Calculations on InP [P63mc] (on the lattice of InAs) with PBE yield a bulk modulus of 33 GPa. Experiment gives unstrained InP (F-43m) a bulk modulus of 71 GPa (from measured elastic constants).